Computed values

Formula; Space group; Case; Theory; Remark; Result; measured
Sn3S2Se4; P-3m1; +4.5% biaxial strain in the (0001) plane; rVV10; doubtful: it relaxed to a cell whose proportions differ from the given one's by over 8%; softest optical mode frequency at q = 0 (negative if unstable) 22.80 cm-1; -
orthorhombic Zr4PdAg; Cmmm; -; HSE06; -; ΔHf -0.3 eV per atom; -
hexagonal TiW3N4; P-6m2; -; r²SCAN; -; density of states within about 0.2 eV of the Fermi energy 0.364 states/eV per atom; -
orthorhombic CaB2S4; Cccm; -; HSE06; -; calculated bandgap 3.3 eV; -
cubic Rb2LiIrO6; Fm-3m; -; SevenNet-0 (machine-learned potential); -; bulk modulus K 55 GPa; -
rhombohedral NaZnSeH; R-3m; +1.5% biaxial strain in the (11-20) plane; r²SCAN; -; "lattice parameter c 32.79 Å; mass per unit volume 3.747 g/cm3; mean nearest-neighbour (NN) spacing 2.112 Å; smallest first-neighbour distance of selenium 2.485 Å; longest Se bond length in the first coordination shell 2.500 Å; (11-20) out-of-plane strain -0.819 %"; -
tetragonal Y2CuAl; P4/mmm; -; GGA-PBEsol; -; "elastic stiffness constant C13 57.61 GPa; elastic stiffness constant C33 107.5 GPa; elastic stiffness constant C44 50.02 GPa; orientationally averaged unscreened plasma frequency 3.588 eV; in-plane Drude plasma frequency 3.279 eV; intraband plasma frequency ωp (E ∥ c) 4.137 eV"; -
tetragonal VCuAl; P4/nmm; -; GGA-PBEsol; -; density of states within about 0.4 eV of the Fermi energy 0.578 states/eV per atom; -
trigonal SrLi2S2; P-3m1; -; r²SCAN; -; orientationally averaged effective hole mass (harmonic average) 0.672 m0; -
monoclinic PbCdSn2Te4; P2/m; -; GGA-PBEsol; -; bulk modulus K 48 GPa; -
monoclinic Zr2InS4; P2/m; -; GGA-PBEsol; -; "a-axis lattice constant 6.198 Å; cell length b 3.566 Å; lattice parameter c 7.710 Å; mass per unit volume 4.150 g/cm3; mean nearest-neighbour (NN) spacing 2.626 Å; lattice angle β of the conventional cell 92.39 degrees"; -
cubic Mo6SnPt; Pm-3; -; r²SCAN; -; "Voigt–Reuss–Hill shear modulus 107.9 GPa; E_VRH 284.1 GPa; highest Gamma-point phonon wavenumber of the calculated cell 247.5 cm-1; energy relative to the composition-weighted average of Mo3Sn and Mo3Pt in their Pm-3n forms -9.945 meV per atom; Poisson's ratio (Voigt–Reuss–Hill average) 0.316; longitudinal sound velocity vl (polycrystalline) 5.899 km/s"; -
orthorhombic K3RbI4; Cmmm; -; DD-RSH-CAM; -; calculated bandgap 6.6 eV; -
rhombohedral HgHfI6; R-3; -; SevenNet-0+D3(BJ) (machine-learned potential); -; cell volume per atom 37 A^3/atom; -
Hf2ZrMoC4; Pmmm; -; PET-OMat-S (machine-learned potential); -; cell volume per atom 12 A^3/atom; -
rhombohedral InGaZnO4; R3m; -0.75% uniaxial strain along [1-100]; GGA-PBEsol; without LO-TO splitting; highest Γ-point phonon frequency 626 cm-1; -
Ca2TiSnO6; Fm-3m; -; HISS; -; "Poisson's ratio (Voigt–Reuss–Hill average) 0.295; longitudinal sound velocity vl (polycrystalline) 8.258 km/s; polycrystalline shear wave velocity 4.449 km/s; Debye temperature from elastic constants 646.7 K"; -
trigonal SnTiS2Se2; P3m1; at 8 GPa; HSE06; -; calculated lowest direct bandgap 0.527 eV; -
hexagonal ScNiGe; P-62m; -; GGA-PBEsol; -; cell volume per atom 15 A^3/atom; -
anatase HfO2; -; at 12 GPa; GGA-PBEsol; -; cell volume per atom 13 A^3/atom; HfO2 (P21/c) at ambient pressure: volume = 11.53 Å³/atom (diffraction)
orthorhombic K2O; Pnma; -; HSE06; -; calculated bandgap 3.7 eV; -
monoclinic CoNiCu10; C2/m; -; EAM (force field); -; "Voigt–Reuss–Hill shear modulus 54.64 GPa; E_VRH 144.3 GPa; highest Gamma-point phonon wavenumber of the calculated cell 287.1 cm-1; energy relative to the composition-weighted average of NiCu5 and CoCu5 in their C2/m forms 0.073 meV per atom; Poisson's ratio (Voigt–Reuss–Hill average) 0.320; longitudinal sound velocity vl (polycrystalline) 4.816 km/s"; -
orthorhombic WV2Ru5; Fmm2; -; r²SCAN; -; intrinsic resistivity at 300 K 54 micro-ohm cm; -
orthorhombic Zr3NiO; Cmcm; -0.75% biaxial strain in the (010) plane; HLE17; -; calculated bandgap 0.0 eV; -
monoclinic MgZn3SSe3; Cm; -; PET-OMat-S (machine-learned potential); -; cell volume per atom 24 A^3/atom; -
RbSnSb; P3m1; -; GGA-PBEsol; doubtful: the gap is so narrow that the bands may be inverted; CBM effective mass 0.25 m0; -
orthorhombic Hg2SeTe; Pmn21; -; LDA; doubtful: it includes the strain energy of another functional's geometry; ΔHf -0.2 eV per atom; -
rhombohedral Ba2Cu3; R-3m; -; MACE-MPA-0 (machine-learned potential); -; softest optical mode frequency at q = 0 (negative if unstable) 56.44 cm-1; -
orthorhombic ZrMoSe4; Pmmn; -; rVV10; -; cell volume per atom 23 A^3/atom; -
Pt5In; P2/m; -; PET-OMat-S (machine-learned potential); -; cell volume per atom 16 A^3/atom; -
BaPtBiO6; P312; +1% uniaxial strain along [11-20]; MACE-MPA-0 (machine-learned potential); -; cell volume per atom 17 A^3/atom; -
orthorhombic Ca3Fe2O5; Immm; -; HSE06; -; cell volume per atom 13 A^3/atom; -